First-principles data

Compound, Symmetry, System, Theory, Remark, Result, experiment
Zr2Ti2Te3Se5, -, atomically thin sheet, HSEsol, doubtful: it includes the strain energy of another functional's geometry, mixing energy relative to isostructural ZrTiSe4 and ZrTiTe4 sheets 6.561 meV/atom, -
Ag10Cu2Sn3Sb, Pm, "neutral Sb-on-Sn antisite (site 3 of 3), 32-atom cell", revPBE, -, electronic DOS in a window of about ±0.4 eV centered on the Fermi energy 0.240 states/eV per atom, -
Mg5Zn3O8, P-1, "gallium substitutional on zinc (site 2 of 2), 1 out of 6", MACE-MPA-0 (machine-learned potential), -, energy of substitution 0.7 eV, -
BeZn2SSe2 (11-20), P3m1, thickness t = 5.7 Å, r²SCAN+D4, -, theoretical band gap 2.6 eV, -
2H-MoTe2, P6_3/mmc, -, rVV10, -, lattice parameter a 3.598 Å; c 14.22 Å, "a = 3.519, c = 13.963 Å (2H hexagonal, powder, 300 K, X-ray pair distribution function refinement)"
Mg3CdS4, Pm-3m, "neutral sulfur-site vacancy (next to 6 Mg), relative to the pure elements, supercell of 32 atoms", GGA-PBE, doubtful, E_form 4.1 eV, -
TiCuAl4, I4/mmm, "Ni substituting for Cu, 1 in 4", LDA, doubtful: it includes the strain energy of another functional's geometry, energy of substitution -0.5 eV, -
TaNbP4, Cm, -, GGA-PBE, doubtful: it includes the strain energy of another functional's geometry, formation energy per atom -0.7 eV/atom, -
Pd2GeSi, Pmc2_1, -, PET-OMat-S (machine-learned potential), -, lowest ω_opt(Γ) (< 0 if imaginary) 79.55 cm⁻¹, -
PbCdSeTe (11-20), R3m, thickness t = 6.5 Å, GGA-PBE, -, electron affinity 3.3 eV, -
TaNbC2, P4/mmm, -, LDA, -, electronic DOS in a window of about ±0.2 eV centered on the Fermi energy 0.338 states/eV per atom; average Fermi velocity 8.612 10⁵ m/s, -
SnSiO4, P2_1, "neutral interstitial oxygen, relative to the pure elements, supercell of 24 atoms", SevenNet-0 (machine-learned potential), -, E_form 1.5 eV, -